DFT results

With DFT (r2SCAN), we obtain for an InGaPAs(11-20) slab [R3m] (t_film = 8.1 Å) a calculated minimum direct band gap of 1.764 eV.
In experiments on Ga2AlN3 (alloy, P63mc), the band gap is 4.09 eV (film, photoluminescence peak). Calculations on the (010) surface of Ga2AlN3 [Imm2] (9.5 Å film) with HSE06@PBE yield a calculated minimum direct band gap of 3.306 eV.
When MoTe2 (P63/mmc) is measured, the smallest direct gap is 1.06 eV (roughly, as the A exciton's energy, at an unstated temperature, by spectroscopic ellipsometry, on exfoliated multilayer flakes). With HSE06@PBE, we obtain for a sheet of 3R-MoTe2 [R3m] (2 layers) a calculated minimum direct band gap of 1.530 eV.
With MS2, we obtain for AlNbAs2Br2 [Pm] a calculated minimum direct band gap of 0.726 eV.
Measurements on bulk Al2O3 (α, R-3c) find a band gap of 8.8 eV (300 K). Calculations on a theta-Al2O3(001) slab [C2/m] (t_film = 5.5 Å) with DFT-PBE yield a calculated minimum direct band gap of 2.945 eV.
With DFT-PBEsol, we obtain for Li2PdO2 (lithium palladium oxide) [Immm] a calculated minimum direct band gap of 1.762 eV.
With hybrid DFT (HSE06), we obtain for the (100) surface of BiCuSeO [P4/nmm] (3.9 Å film) a calculated minimum direct band gap of 1.391 eV.
With DFT-PBEsol, we obtain for Ga3P2As [P3m1] a calculated minimum direct band gap of 1.187 eV.
When bulk TlGaS2 (monoclinic, C2/c) is measured, the smallest direct gap is 2.62 eV (single crystal, low temperature, exciton peak plus estimated exciton binding energy, exciton absorption). With PBE+D3(BJ), we obtain for a sheet of TlGaS2 [P3m1] (2 layers) a calculated minimum direct band gap of 0.422 eV.
Experimentally, ZnO (P63mc) has a band gap of 3.2 eV (wurtzite). Calculations on wurtzite ZnO with DFT-PBEsol yield a calculated minimum direct band gap of 0.625 eV.
With HSEsol, we obtain for vacancy-ordered double perovskite Rb2PdCl6 a calculated minimum direct band gap of 2.337 eV.
Calculations on the (100) surface of alpha-cristobalite-like CO2 [P41212] (9.9 Å film) with PBE0@PBE yield a calculated minimum direct band gap of 7.312 eV.
With hybrid DFT (HSE06), we obtain for a hexagonal-diamond Ge(0001) slab [P6_3/mmc] (13.4 Å layer with hydrogen surface passivation) a calculated minimum direct band gap of 0.604 eV.
When BN (hexagonal (layered), P63/mmc) is measured, the smallest direct gap is 6.42 eV (film, 300 K, photocurrent excitation spectroscopy). Calculations on a two-dimensional crystal of BN [Fmm2] (4 ML) with DFT-PBE yield a calculated minimum direct band gap of 4.080 eV.
Calculations on HfNF [Pmn2_1] with optB88-vdW yield a calculated minimum direct band gap of 2.800 eV.
With DFT-PBEsol, we obtain for a Si2N2O(010) slab [Cmc2_1] (t_film = 11.1 Å) a calculated minimum direct band gap of 3.196 eV.
With DFT-PBE, we obtain for a (110) slab of BeZnSe2 (beryllium zinc selenide) [I-42d] (t_film = 5.8 Å) a calculated minimum direct band gap of 2.277 eV.
Experimentally, bulk Bi2Te3 (R-3m) has a smallest direct gap of 0.18 eV. With PBE+rVV10L, we obtain for a two-dimensional crystal of Bi2Te3 (bismuth telluride) [R-3m] (2 ML) a calculated minimum direct band gap of 0.567 eV.
With DFT (LDA), we obtain for SnPtS4 (tin platinum sulfide) [P2/m] a calculated minimum direct band gap of 0.980 eV.
Measurements on bulk InN (wurtzite, P63mc) find a band gap of 0.7 eV (298 K, approximate). With DFT-PBE, we obtain for a wurtzite InN(11-20) slab (t_film = 9.0 Å) a calculated minimum direct band gap of 0.422 eV.
Calculations on In3TeSeS [Cm] with hybrid DFT (HSE06) yield a calculated minimum direct band gap of 0.982 eV.
With DFT (r2SCAN), we obtain for a two-dimensional crystal of Ga4TeSe3 [Cm] (2 ML) a calculated minimum direct band gap of 1.734 eV.
When bulk Sr2MgB2O6 (C2/m) is measured, the optical gap is 7.21 eV (single crystal, UV cut-off edge in transmission). With PBE0@PBE, we obtain for a Sr2MgB2O6(100) slab [C2/m] (t_film = 7.9 Å) a calculated minimum direct band gap of 5.533 eV.
In experiments on bulk CuI (F-43m), the band gap is 2.95 eV. Calculations on a wurtzite CuI(10-10) slab (t_film = 7.4 Å) with DFT-PBE yield a calculated minimum direct band gap of 1.529 eV.